Calculated properties

PbCdHgSn₂S₅ (I4mm, #107) by DFT-PBE (remark: doubtful: the cell and its end members may not have kept one structure) -> excess enthalpy over a mechanical mixture of I4/mmm PbCd₂Sn₂S₅ and I4/mmm PbHg₂Sn₂S₅ -1.878 meV per atom
hafnium niobium tungsten carbide HfNbW₂C₃ (R3m, #160), titanium substituting for niobium, 1 in 4 by DFT-PBE -> cell parameter a 3.139 angstrom, unit-cell parameter c 30.26 angstrom, mean distance between the dopant and its 3 nearest neighbours 2.157 angstrom, relative change in volume per atom -0.332 %
PbI₂ (lead diiodide), two-dimensional (2D) nanosheet by HSEsol -> theoretical band gap 3.19 eV
WS3 (Imma), neutral W vacancy, 32-atom cell by DFT-PBEsol -> average outward relaxation of the first-neighbor shell around the defect 0.089 angstrom, maximum change in position of a host atom 0.279 angstrom
ordered In₀.₅Ga₀.₅Se (P6₃mc, #186) by PBE+D3(BJ) -> cell volume per atom 26.9 A^3/atom
Pt₃CuAl₄ intermetallic (R3, #146), indium substituting for aluminum (next to 1 Cu and 6 Pt), 1 in 16 by DFT-PBEsol -> substitution energy 1.52 eV
PtNiAl3 (P3m1), (11-20) surface, 6.2 Å film by WC -> near-Fermi-level density of states (DOS, window half-width ≈ 0.2 eV) 0.379 states/eV per atom
NbSe₂ (niobium(IV) selenide) (P6₃/mmc, #194), two-dimensional (2D) nanosheet, 3 layers by PBE+D3(BJ) -> cleavage energy Ecl 0.68 J m-2
HfZrO4 (I41/a), (110) surface, 3.6 Å film by DFT-PBE -> VBM depth below vacuum 6.20 eV
Fe2SeTe (Pmmn) by DFT-PBEsol -> cell parameter a 3.879 angstrom, b 4.931 angstrom, unit-cell parameter c 6.672 angstrom, density 8.282 g/cm3, avg. NN distance rNN 2.478 angstrom, min. internuclear distance 2.433 angstrom
AuAg intermetallic (R3̄m, #166), (101̄0) surface, 5.1 Å film by revPBE -> near-Fermi-level density of states (DOS, window half-width ≈ 0.2 eV) 0.303 states/eV per atom
ordered Ga₀.₇₅In₀.₂₅N (Cm, #8) by DFT-PBE -> theoretical band gap 0.86 eV; vs experimental value: Ga0.75In0.25N (alloy, wurtzite, P63mc): band gap 2.71 eV (film, spectroscopic ellipsometry)
Ni2Cu3 (Immm), (001) surface, 6.2 Å film by MACE-MPA-0 (machine-learned potential) -> E_surf 1.60 J m-2
ordered GeSe₀.₅Te₀.₅ (P3m1, #156), neutral germanium-site vacancy (site 4 of 6), 36-atom cell, from the pure elements by DFT-r2SCAN -> defect formation energy 0.19 eV
VMo₄ intermetallic (Fmmm, #69), (010) surface, 4.4 Å film by vdW-DF-cx -> near-Fermi-level density of states (DOS, window half-width ≈ 0.2 eV) 1.086 states/eV per atom
Nb (niobium metal), thin film exposing the (001) face, about 12 Å thick, with Mo for the outermost Nb by DFT-PBE (remark: doubtful) -> magnetization M 0.14 Bohr magnetons per atom
Al₂PN (P4̄m2, #115) by DFT-r2SCAN -> near-Fermi-level density of states (DOS, window half-width ≈ 0.4 eV) 0.055 states/eV per atom
NbWSSe₃ (P3m1, #156), arsenic substituting for sulfur, 1 in 4 by PBE+D3(BJ) -> cell parameter a 3.327 angstrom, unit-cell parameter c 12.41 angstrom, mean distance between the dopant and its 3 nearest neighbours 2.553 angstrom, relative change in volume per atom 0.004 %
Sb₂Te₃ (antimony tritelluride) (R3̄m, #166), two-dimensional (2D) nanosheet, 1 layer by PBE+D3(BJ) -> E_vac − E_CBM 4.14 eV
CrGaS₂Br₂ (Pmm2, #25), mercury substituting for gallium, 16.7% Hg by rev-vdW-DF2 -> cell parameter a 3.583 angstrom, b 4.781 angstrom, unit-cell parameter c 8.075 angstrom, mean distance between the dopant and its 6 nearest neighbours 2.715 angstrom, relative change in volume per atom 1.505 %
Ti₂GeO₆ (C2, #5) by DFT-r2SCAN -> density 2.967 g/cm3, avg. NN distance rNN 1.772 angstrom, cell parameter a 9.055 angstrom, b 5.574 angstrom, unit-cell parameter c 5.872 angstrom, β (conventional cell) 93.09 deg
yttrium scandium nitride YSc₂N₃ (P3̄m1, #164), (101̄0) surface, 8.5 Å film by DFT (LDA) -> near-Fermi-level density of states (DOS, window half-width ≈ 0.2 eV) 0.328 states/eV per atom
Mn2NH (R-3m), neutral N vacancy, 28-atom cell, from the pure elements by DFT-PBE -> defect formation energy 0.77 eV
Cu₄Zn₂HfTiSe₈ (C2, #5) by DFT-PBEsol -> excess enthalpy over a mechanical mixture of I4̄ Cu₂ZnHfSe₄ and I4̄ Cu₂ZnTiSe₄ 0.591 meV per atom